Calculated properties

Crystal, Space group, System, Method, Result, experimental value
V2YCs3O8, "P-3m1, No. 164", -, PBE+U, atomic volume 20.0 Å³/atom, -
FeCo3PtNi3, P4mm, +1% uniaxial strain along [001], PET-OMat-S (machine-learned potential), E(ε) − E(0) 0.522 meV atom⁻¹; uniaxial tensile stress (negative in compression) 1.431 GPa, -
In2PAs, P-4m2, -, GW (G0W0 from PBE), calculated minimum direct band gap 0.622 eV, -
AuNaClBr, "R3m, No. 160", -, PBE, effective mass of electrons 0.17 m0, -
sinoite (disilicon dinitride oxide), -, under uniaxial strain of -1% in the [100] direction, PBE, atomic volume 12.1 Å³/atom, unstrained Si2N2O (Cmc21): volume = 11.70 Å³/atom (diffraction)
Zr2Al2O7, "C2/m, No. 12", under 12 GPa pressure, HSE06@PBE, calculated bandgap energy 5.41 eV, -
PtIr2NiSi4, Pm, -, PET-OMat-S (machine-learned potential), bulk modulus 189 GPa, -
aluminum arsenide (AlAs), -, ε_biax = -1% in the (001) plane, GFN1-xTB (tight binding), atomic volume 21.5 Å³/atom, unstrained AlAs (F-43m): volume = 22.67 Å³/atom (diffraction)